| Crystal | Space group | System | measured | Functional | Remark | Result |
|---|---|---|---|---|---|---|
| AlB2-type CrB2 | P6/mmm | - | volume = 7.82 Å³/atom (diffraction) | r2SCAN | - | atomic volume 7.8 Å³/atom |
| CaAg₂GeS₄ | I222 | - | - | LAK | - | computed band gap E_g 1.01 eV |
| CdMgSSe | R3m | biaxial ε_∥ = +0.75%, (0001) plane | - | r2SCAN | - | lattice parameter a 4.207 angstrom; cell length c 40.64 angstrom; mass per unit volume 3.963 g/cm^3; avg. NN distance r_NN 2.522 angstrom; shortest Cd–X distance (X in the first shell) 2.562 angstrom; distance from Cd to its farthest first-shell neighbor 2.651 angstrom |
| Sr₂Mg₂HfScPt₄ | C222 | - | - | LAK | - | DOS within ~0.4 eV of E_F 0.511 states/eV per atom |
| GaSbO4 | F-43m | - | - | WC | - | average electron effective mass 0.25 m_e |
| HfZrIn | P6₃/mmc | - | - | HSE06 | - | DOS within ~0.4 eV of E_F 0.757 states/eV per atom; polycrystalline shear modulus in the Voigt-Reuss-Hill approximation 53.90 GPa; Young's modulus (Voigt–Reuss–Hill average) 138.8 GPa; c11 186.5 GPa; c12 103.7 GPa; c13 48.18 GPa |
| NbWSSe₃ | P3m1 | - | - | rVV10 | - | c33 58.55 GPa; c44 9.70 GPa; Poisson's ratio (Voigt–Reuss–Hill average) 0.271 |
| Sc₃AlPb | Pm-3m | - | - | PET-OMAD-S (machine-learned potential) | - | polycrystalline shear modulus in the Voigt-Reuss-Hill approximation 31.26 GPa; Young's modulus (Voigt–Reuss–Hill average) 77.81 GPa; c11 149.3 GPa; c12 1.44 GPa; c44 16.03 GPa; Poisson's ratio (Voigt–Reuss–Hill average) 0.244 |
| Na3Li2InO4 | C2 | - | - | MACE-MPA-0 (machine-learned potential) | - | atomic volume 14.7 Å³/atom |
| Ru₂PdPtO₈ | Immm | - | - | r2SCAN | doubtful: the cell and its end members may not have kept one structure | ΔE_mix vs. Cmmm RuPdO₄ and Cmmm RuPtO₄ 6.898 meV atom⁻¹ |
| cubic HgF₂ | - | - | - | r2SCAN | doubtful: two programs disagree under PBEsol | mode-averaged Grüneisen parameter at room temperature 2.283 |
| SrPt₃Tl₂ | P6/mmm | - | - | PBEsol | - | bulk modulus B 116 GPa |